First-principles data

- Ca3SiSe5 (space group C2): DFT-r2SCAN density 3.58 g/cm^3, ΔE vs. competing phases 95 meV per atom, cohesive energy 4.25 eV per atom
- orthorhombic ScMoSbO6 (space group Pbca): r2SCAN+rVV10 density 5.09 g/cm^3, ΔE vs. competing phases 35 meV per atom, cohesive energy 5.78 eV per atom
- Co2B6O9F3(NO3) (space group P1): r2SCAN+U+rVV10 shear elastic modulus 39 GPa, Young's modulus 96 GPa
- La2GeBr2 (space group P-3m1): r2SCAN+D4 net magnetic moment μ 0.00 μ_B/atom
- tetragonal K2Ba(O2)2 (space group I4/mmm): DD-RSH-CAM with spin-orbit coupling calculated smallest vertical gap relative to the band gap Eg, both from DD-RSH-CAM 0.29 eV
- Re4Os5B (space group P-6m2): DFT-r2SCAN E_f -0.12 eV per atom
- Nb3SbS6 (space group Amm2): r2SCAN+rVV10 atomic volume 21.3 Å3/atom
- orthorhombic Cs4AgCu(HF2)F7 (space group Pmmm): r2SCAN+U+rVV10 E_f -2.36 eV per atom
- orthorhombic Ru3S5F2 (space group Pca21): r2SCAN+rVV10 calculated bandgap energy 0.00 eV
- rhombohedral Fe8Al(5-4-13) surface (space group R-3): DFT-r2SCAN surface energy per unit area 2.57 J/m^2
- Zr2(CN2)N2 (space group P63/mmc): DFT-r2SCAN atomic volume 12.6 Å3/atom
- cubic RhIn2 (space group Fm-3m): the RPA on formation and cohesion (on r2SCAN's orbitals) (remark: from fcc In) ΔEf^RPA -0.34 eV per atom
- cubic Hf7Si (space group Im-3m): DFT-r2SCAN E_f 0.05 eV per atom
- SrCO3 (space group P63/m): DFT-r2SCAN compression modulus 20 GPa [measured: SrCO3 (strontianite, Pnma): bulk modulus 58 GPa (isothermal, pressure derivative assumed 4, DAC compression)]
- tetragonal AgNiF4 (space group I41md): DFT-HSE06 calculated bandgap energy 1.74 eV
- rhombohedral TlAg2IO6 (space group R-3): r2SCAN+rVV10 atomic volume 12.8 Å3/atom
- rhombohedral MoMn4Fe3 (space group R-3m): DFT-r2SCAN E_f 0.18 eV per atom
- orthorhombic Mg2GaSbN4 (space group Pmn21): DFT-r2SCAN net magnetic moment μ 0.00 μ_B/atom
- rhombohedral Cu2FeRh3O7 (space group R3m): r2SCAN+U compression modulus 198 GPa
- tetragonal KNi6O12 (space group I4/m): DFT-r2SCAN maximum local moment m_max 0.20 μ_B, μ_0M_s 0.06 T, spin polarization ratio at the Fermi energy (absolute value) 100 %, lowest energy among non-FM spin configurations, referenced to FM 4 meV per magnetic atom
- cubic CaMnFe4O8 (space group F-43m): r2SCAN+U shear elastic modulus 49 GPa, Young's modulus 132 GPa
- AgCuFeCrO4 (space group P2/m): r2SCAN+U atomic volume 11.7 Å3/atom
- Al(AsF6)F2 (space group C2/m): DFT-HSE06 calculated min. direct gap 7.46 eV, calculated band gap in the presence of spin-orbit coupling 7.46 eV
- beta-InSe: r2SCAN+rVV10 compression modulus 28 GPa [measured: InSe (3-layer polytype, R3m): bulk modulus 35 GPa (ultrasonic measurement)]
- orthorhombic TcNiSi2 (space group Pnma): DFT-r2SCAN E_f -0.52 eV per atom
- tetragonal CoNi3Be4 (space group I4/mmm): DFT-r2SCAN atomic volume 8.6 Å3/atom
- CsRbKAuPb3Sn (space group Pmn21): r2SCAN+rVV10 density 6.35 g/cm^3, ΔE vs. competing phases -3 meV per atom, cohesive energy 2.75 eV per atom
- trigonal FeInGaAlO6 (space group P3m1): r2SCAN+U calculated min. direct gap 2.15 eV
- rhombohedral Si2Te3 (space group R-3): rev-vdW-DF2 calculated bandgap energy 1.14 eV [measured: Si2Te3 (hexagonal, P-31c): band gap 1.89 eV]
- rhombohedral Si3As5 (space group R-3m), ISPIN = 1: r2SCAN+rVV10 atomic volume 22.8 Å3/atom
- rhombohedral NdTi5Sb (space group R3m): DFT-r2SCAN (remark: 4f moments left out) maximum local moment m_max 0.99 μ_B, μ_0M_s 0.02 T, spin polarization ratio at the Fermi energy (absolute value) 4 %
- Sc3Ag (space group Imma): DFT-r2SCAN net magnetic moment μ 0.00 μ_B/atom